Simulation summary

compound; symmetry; measured; method; volume per atom [Å³ per atom]
Zr3Cu3Sn3H2; P-62m; -; r²SCAN; 15.5
BiClF2; Cmcm; -; r²SCAN+rVV10; 17.0
Ba3ZrF10; Cmcm; -; r²SCAN; 15.9
CuCrO4; P-1; -; r²SCAN+U; 12.5
CrMnB3; Cmcm; -; r²SCAN; 8.1
NbTcBe4; F-43m; -; r²SCAN; 10.5
ordered CdSe0.2S0.8; R3m; -; r²SCAN+rVV10; 25.7
rock salt MgSe; -; -; HSEsol; 20.1
Y4N3S; R-3m; -; r²SCAN; 16.2
Sc6OsBi2; P-62m; -; r²SCAN; 23.3
BiFe(BO3)2; R-3; -; r²SCAN+U; 10.8
CuIn2Se4; I-4; -; r²SCAN; 26.4
TaNiGe; Pnma; -; r²SCAN; 14.0
PrLuO3 perovskite; -; -; r²SCAN; 14.4
Y2MoRu3; P63/mmc; -; r²SCAN+rVV10; 17.9
Mn3GaN; Pm-3m; volume = 11.85 Å³/atom (diffraction); r²SCAN; 12.7
B1 CaPo; -; -; r²SCAN+rVV10; 34.4
Cd3TeO6; P21/c; -; r²SCAN; 12.6
Ta8Ir; I4/mmm; -; optB86b-vdW; 17.4
cubic K2TeCl6; -; volume = 28.96 Å³/atom (diffraction); r²SCAN+rVV10; 28.1
Li6Sr2Mg; P-3m1; -; r²SCAN; 28.9
SrNiPdBi2; P4/nmm; -; r²SCAN+rVV10; 23.5
Zr4TaC4; I4/m; -; r²SCAN; 14.0
RaZrO3; Pm-3m; -; r²SCAN; 15.3